Computed values

| compound | space group | case | measured | theory | computed lowest direct bandgap [eV] |
|---|---|---|---|---|---|
| MgZnO2 | R3m | uniaxial [11-20] strain of +2.4% | MgZnO2 (alloy, P63mc): band gap = 4.5 eV (film) | GW (G0W0@PBE) | 3.129 |
| 4H-ZnS | P63mc | started as P63mc (form 2) | band gap = 3.85 eV (4H) | HSE06@PBE | 3.465 |
| GeSi2O6 | C2 | - | - | r²SCANh | 6.597 |
| Na3AlP2 | C2/c | - | - | DFT (LDA) | 1.481 |
| YLuAl2O6 | P-3m1 | at 20 gigapascals | - | DFT (r2SCAN) | 4.948 |
| MgPbSn2O6 | R3 | - | - | mBJ | 3.265 |
| ZrSi2O6 | C222 | at 8 GPa | - | HSE06@PBE | 6.981 |
| LiNbO3-type lithium metatantalate | - | uniaxial [11-20] strain of -1.5% | unstrained LiTaO3 (R3c): smallest direct gap = 4.9 eV (298 K) | HSE06@PBE | 5.631 |
| wurtzite gallium mononitride | P63mc | uniaxial [0001] strain of -1% | unstrained GaN (wurtzite, P63mc): band gap = 3.4 eV (optical) | HSE06@PBE | 3.242 |
| Al2Se2ClBr | Pmm2 | +2.4% biaxial strain in the (001) plane | - | GW (G0W0@PBE) | 2.679 |
| CdZn3O4 | P3m1 | - | CdZn3O4 (alloy, P63mc): band gap = 2.46 eV (film, near-band-edge luminescence) | HSE06@PBE | 1.730 |
| In3AlP4 | Cm | -2.4% uniaxial strain along [001], other dimensions held | In3AlP4 (alloy, P63mc): band gap = 2.05 eV (nanostructure, 300 K, cathodoluminescence) | HSE06@PBE | 1.888 |
| AlPO4 (aluminum orthophosphate) | I-4 | (001) biaxial strain, ε = -0.75% | - | DFT (PBEsol) | 5.787 |
| CrSi2 | P6422 | - | smallest direct gap = 0.67 eV (optical absorption) | hybrid DFT (HSE06) | 1.545 |
| Tl2ClBr | Amm2 | - | - | HSE06@PBE | 2.605 |
| Sc4InN5 | Immm | uniaxial [001] strain of +2.4% | - | GLLB-SC | 2.178 |
| ScSi2TaO8 | I-4m2 | +2% strain along [001], no Poisson relaxation | - | DFT (r2SCAN) | 4.154 |
| Si2GeSn | Pmm2 | sheared by +3% between the [100] and [001] axes | - | PBE0 | 1.484 |
| Ag3SBr (silver sulfobromide) | R32 | - | - | hybrid DFT (HSE06) | 1.853 |
| Mg3ZnSn2O8 | R-3m | - | - | DFT (PBE) | 1.377 |
| HfO2 | P42/nmc | -1% biaxial strain in the (001) plane | unstrained HfO2 (monoclinic, P21/c): smallest direct gap = 5.61 eV (powder, 300 K, diffuse reflectance) | GW (G0W0@PBE) | 6.232 |
| RbO4Cl | F-43m | lattice parameters set to CsO4Cl values | - | DFT (r2SCAN) | 5.589 |
| Li2TaNbO6 | P4/m | - | - | PW91 | 2.408 |
| PbCdSeTe | P3m1 | - | - | r²SCAN+rVV10 | 1.711 |